DFT results

ScBiAl2O6 (space group R3), [1-100] axis strained uniaxially by +1.6% by B3LYP -> computed smallest direct gap 4.692 eV
Au2CuSn3 (space group Cmc2_1) by PBE -> computed band gap 0.00 eV
Pt2AuAg (space group P2/m) by EAM (force field) -> bulk modulus 209 GPa
Mo3ReS5Se3 (space group P3m1) by LAK -> computed band gap 0.00 eV
In4Ga4P5As3 (space group Cm) by PBE (remark: doubtful: the gap is so narrow that the bands may be inverted) -> mean electron effective mass 0.03 m_e
Pt2Ni2SiGe3 (space group Pm), -1% biaxial strain in the (001) plane by MACE-MPA-0 (machine-learned potential) -> energy relative to the unstrained cell 1.863 meV/atom, mean in-plane stress, positive in tension -2.014 GPa
SnAg2Cu (space group Fm-3m), at 12 GPa by PBE -> lattice constant a 6.383 Å, density 10.16 g/cm³, mean distance to the nearest neighbour 2.764 Å, mean distance from the Cu site to its 8 nearest neighbours 2.764 Å
zinc metatitanate (space group Pna2_1), +3% (001) biaxial strain by PBE (remark: doubtful) -> shortest distance from Zn to its first shell of neighbours 2.009 Å, longest distance from Zn to its first shell of neighbours 2.156 Å
In6P5Sb (space group Cm), [100] axis strained uniaxially by -1% by PBEsol -> longest distance from P to its first shell of neighbours 2.594 Å, mean transverse strain 0.350 %
demicheleite-(Cl) (BiSCl) (space group Pnma), +2% uniaxial strain along [010] by PET-MAD-S 1.6+D3(BJ) (machine-learned potential) -> energy relative to the unstrained cell 1.691 meV/atom, uniaxial stress, positive in tension 1.069 GPa
B1 cesium bromide by HSE06 -> computed smallest direct gap 5.497 eV; vs observed: CsBr (Pm-3m): band gap 7.3 eV
Al3As2Sb (space group Imm2) by HSE06@PBE -> computed smallest direct gap 1.674 eV
wurtzite GaP (space group P63mc) by SCAN -> computed smallest direct gap 1.645 eV; vs observed: GaP (P63mc): band gap 2.19 eV (nanostructure, film, 10 K, photoluminescence excitation)
Ba2TiSnO6 (space group P4/mmm), +1.6% (100) biaxial strain by PBEsol -> energy relative to the unstrained cell 6.337 meV/atom, mean in-plane stress, positive in tension 4.827 GPa
LuCuSn (space group P6_3mc), -0.8% (10-10) biaxial strain by r2SCAN -> lattice constant c 7.068 Å, density 9.755 g/cm³, mean distance to the nearest neighbour 2.719 Å, shortest distance from Sn to its first shell of neighbours 2.663 Å, longest distance from Sn to its first shell of neighbours 3.221 Å, strain normal to the (10-10) plane 0.507 %; vs observed: unstrained LuCuSn (P63mc): a = 4.464, c = 7.09 Å (powder and single-crystal XRD)
Ba2TiPbO6 (space group Fm-3m) by SevenNet-l3i5 (machine-learned potential) (remark: without LO-TO splitting) -> highest zone-center phonon frequency 687 cm-1
Mn5Si3 (space group P6_3/mcm), (0001) in-plane biaxial strain of +3%, no out-of-plane cell relaxation by PBE -> density of states within about 0.4 eV of the Fermi level 1.332 states/eV per atom, energy relative to the unstrained cell 34.19 meV/atom, mean in-plane stress, positive in tension 15.00 GPa
ordered Ba0.5Ca0.5O (space group P4/mmm), at the lattice parameters of BaSrO2 by MACE-MPA-0 (machine-learned potential) (remark: without LO-TO splitting) -> highest zone-center phonon frequency 305 cm-1
PtPd2NiGe4 (space group Pm) by PBE -> volume 16.0 Å³/atom
Zr2Ni (space group I4/mcm), at 6 GPa by PBEsol -> lattice constant a 6.342 Å, lattice constant c 5.057 Å, density 7.874 g/cm³, mean distance to the nearest neighbour 2.637 Å, shortest distance from Zr to its first shell of neighbours 2.692 Å, longest distance from Zr to its first shell of neighbours 3.361 Å; vs observed: Zr2Ni (I4/mcm) at ambient pressure: density 7.234 g/cm³ (single crystal, 293 K); Zr2Ni (I4/mcm) at ambient pressure: a = 6.509, c = 5.259 Å (303 K, powder XRD)
Ti3NbO8 (space group P2/m) by r2SCAN -> formation energy -3.19 eV/atom
Pb2GaSbO6 (space group P4/mmm), +2.25% uniaxial strain along [110] by HSE06@PBE -> computed band gap 1.72 eV
open-framework silicon (Si24), uniaxial strain ∥ [010]: -3.6%, transverse dimensions constant by PBEsol (remark: doubtful: the gap is so narrow that the bands may be inverted) -> mean electron effective mass 0.33 m_e; vs observed: unstrained Si (phase not stated): electron mass 0.19 m_e (light electrons (smaller of two masses))
Co2PtGe (space group Fm-3m) by r2SCAN -> density of states within about 0.2 eV of the Fermi level 0.892 states/eV per atom, mean Fermi velocity 3.355 10⁵ m/s, spin polarisation near the Fermi level -56.97 %, largest spin moment on one atom 1.636 μB
HfPtSe4 (space group P2/m), -0.5% (100) biaxial strain by rVV10 -> volume 24.0 Å³/atom
GaVS4 (space group Cmmm), 7.5 GPa by PBEsol -> density of states within about 0.2 eV of the Fermi level 0.402 states/eV per atom
NaLiTa2O6 (space group R3) by MACE-MPA-0 (machine-learned potential) -> volume 12.5 Å³/atom
Sc3AlN4 (space group P4/mmm) by PBEsol -> density 4.287 g/cm³, mean distance to the nearest neighbour 2.118 Å, lattice constant a 3.111 Å, lattice constant c 8.718 Å, mean distance from the Al site to its 6 nearest neighbours 2.158 Å
In4TeSe2S (space group Fmm2), -2% biaxial strain in the (001) plane by r2SCAN -> energy relative to the unstrained cell 4.566 meV/atom, mean in-plane stress, positive in tension -1.260 GPa
ordered CrSe0.5Te0.5 (space group Pmn2_1), [100] axis strained uniaxially by +0.8% by LDA -> density of states within about 0.2 eV of the Fermi level 0.688 states/eV per atom, largest spin moment on one atom 3.660 μB
NaRbAu2 (space group Fm-3m) by r²SCAN+rVV10 -> volume 27.6 Å³/atom
WC-type niobium mononitride by WC -> volume 10.7 Å³/atom; vs observed: volume 10.44 Å³/atom (diffraction)